monoclinic F6InKRb2 by r2SCAN => volume 19 Å³/atom; vs measured: volume 18.60 Å³/atom (143 K, diffraction)
LiLuSe2 [#123] by HSE06 => computed least direct gap 1.02 eV, density 6.43 g/cm³
Au2CClCs4N [#160] by r2SCAN+rVV10 => volume 32 Å³/atom
Co3Al3Cr2O12 [R3] by r2SCAN+U => volume 9 Å³/atom
F3Na4NbS2 [#160] by the Bethe-Salpeter equation (on r2SCAN's bands) => binding energy of the lowest singlet exciton by the Bethe-Salpeter equation 0.240 eV
Cl2Lu2O5Sr3 [#139] by DD-r2SCANH with spin-orbit coupling => computed band gap 6.2 eV
AsS4Tl5 [#36] by PBEsol => net moment 0.0 μB/atom
NNb2O2 [#164] by the learned potential PET-MAD, at its own relaxed structure and not DFT's => volume in a learned potential, at its own relaxed structure 11.72 Å³ per atom, formation energy in a learned potential, at its own relaxed structures -2.021 eV per atom, energy above rivals in a learned potential, at its own relaxed structures 187 meV per atom
AlMnZr [#38] by r2SCAN => energy of formation -0.4 eV/atom
Cs4Np2O9Rb2 [#65] by r2SCAN => volume 22 Å³/atom
ferroelectric LiNbO3 [R3c] by r2SCAN => electronic permittivity by r2SCAN 4.88; vs measured: electronic permittivity 4.5 (single crystal, at 1060 nm, square of refractive index at 1.06 um)
BFe4N5 [#82] by r2SCAN => density 5.19 g/cm³, energy above competing phases 133 meV/atom, cohesive energy 5.13 eV/atom
Ag2S4Se [#5] by PBE => energy of formation 0.0 eV/atom
F12Li2Pd5 [#71] by r2SCAN => volume 13 Å³/atom
LiMn2FeO4 [I-42m] by r2SCAN+U => volume 12 Å³/atom
ordered NiSe1.5S0.5 [#10] by r2SCAN => net moment 0.0 μB/atom